When CeCu2Si2 (I4/mmm) is measured, the volume is 16.59 Å³/atom (198 K, diffraction). At the r2SCAN+D3 level, CeCu2Si2 (I4/mmm, tetragonal) shows a mean atomic volume of 16.1 A^3/atom.
At the PET-OMATPES (a learned potential that was trained on r2SCAN), at its own relaxed structure and not DFT's level, C14 HfAl<sub>2</sub> shows a mean atomic volume of 17.0 A^3/atom.
Measurements on Cs2CdGe3S8 (P212121) find a volume of 28.32 Å³/atom (293 K, diffraction). According to BLYP, Cs<sub>2</sub>CdGe<sub>3</sub>S<sub>8</sub> (P2<sub>1</sub>2<sub>1</sub>2<sub>1</sub>) (remark: it relaxed far from the starting structure) has a mean atomic volume of 35.6 A^3/atom.
As measured, BaBr2 (Pnma) has a volume of 33.90 Å³/atom (diffraction). According to PET-MAD (a learned potential that was trained on r2SCAN), at its own relaxed structure and not DFT's, PbCl2-type barium bromide has a mean atomic volume of 34.5 A^3/atom.
Experimentally, OsS2 (Pa-3) has a volume of 14.79 Å³/atom (diffraction). According to vdW-DF2, pyrite-type osmium disulfide has a mean atomic volume of 16.7 A^3/atom.
In the lab, RbAuCl4 (C2/c) shows a volume of 29.33 Å³/atom (diffraction). According to vdW-DF3-opt2, RbAuCl4 (C2/c) has a mean atomic volume of 28.1 A^3/atom.
According to DFT-PBE, γ-Ge3N4 (Fd-3m) has a mean atomic volume of 10.3 A^3/atom.
As measured, ZrN (Fm-3m) has a volume of 11.99 Å³/atom (diffraction). According to r2SCANh, rock-salt zirconium nitride (Fm-3m) has a mean atomic volume of 12.0 A^3/atom.
In experiments on ZrIr (Pm-3m), the volume is 18.26 Å³/atom (diffraction). According to r2SCAN+D3, CsCl-type ZrIr has a mean atomic volume of 17.6 A^3/atom.
Experimentally, Sb2Se3 (Pnma) has a volume of 27.09 Å³/atom (diffraction). At the optB86b-vdW level, orthorhombic Sb2Se3 (Pnma) shows a mean atomic volume of 27.5 A^3/atom.
As measured, SmBiW2O9 (Pnma) has a volume of 14.09 Å³/atom (293 K, diffraction). According to PBE+U, SmBiW2O9 (Pnma) has a mean atomic volume of 14.6 A^3/atom.
In the lab, Ni3S2 (R32) shows a volume of 13.50 Å³/atom (diffraction). According to HSE06+D3, heazlewoodite (nickel subsulfide) (remark: D3 may have made this false) has a mean atomic volume of 12.5 A^3/atom.